DFT results

| crystal | space group | case | functional | remark | result | experiment |
|---|---|---|---|---|---|---|
| Ga₃P₂Sb | I4̄m2, #119 | +1.6% biaxial strain in the (001) plane | PBEsol | - | minimum optical phonon frequency ω_min at the Γ point (imaginary modes negative) 62.63 cm-1; isotropic average of the lattice thermal conductivity tensor at 300 K 21.50 W/(m·K); basal-plane (⊥ c) lattice thermal conductivity at T = 300 K 25.02 W/(m·K); average κL at 300 K (isotopically pure) 22.23 W/(m·K) | - |
| LaScTa2O8 | C2 | - | HSE06 | - | calculated minimum direct band gap 5.441 eV | - |
| Al₂Ru | I4/mmm, #139 | -2.25% uniaxial strain along [110] | MACE-MPA-0 (machine-learned potential) | - | E_strain 6.491 meV atom⁻¹; σ (uniaxial, tension positive) -6.799 GPa | - |
| arsenic triselenide (As₂Se₃) | P3̄m1, #164 | at 2 GPa | LDA | - | volume 21.3 Å3/atom | As2Se3 (P21/c) at ambient pressure: volume = 25.93 Å³/atom (diffraction) |
| Cu₂GeLa₂Si | P4mm, #99 | - | PBEsol | - | compression modulus 66 GPa | - |
| PbTa2O6 | P4/mmm | +2.25% uniaxial strain along [001] | PBEsol | - | calculated band gap 1.99 eV | - |
| AuBeLiZr | F4̄3m, #216 | - | PBEsol | without LO-TO splitting | ω_max(Γ) 398 cm-1 | - |
| AlC₂Sc₆Sn | Fm3̄m, #225 | - | WC | - | N(E) within ~0.4 eV of EF 0.356 states/eV per atom | - |
| NiSiZr | P6₃mc, #186 | - | PBEsol | - | ab-plane ρ × λ 39.56 10⁻¹⁶ Ω m²; c-axis resistivity–mean free path product 46.84 10⁻¹⁶ Ω m²; VRH Poisson's ratio 0.256; longitudinal wave velocity of the polycrystalline aggregate 6.725 km s⁻¹; transverse wave speed cT in a polycrystalline solid 3.849 km s⁻¹; Debye temperature from elastic constants 517.2 K | - |
| AgCa₂Rh₂ | Immm, #71 | - | r2SCAN+SOC | - | N(E) within ~0.2 eV of EF 0.745 states/eV per atom | - |
| ClH₄K₅ | Immm, #71 | - | PBEsol | - | volume 24.3 Å3/atom | - |
| BeCaHP | P3m1, #156 | - | LDA | - | formation enthalpy -0.90 eV/atom | - |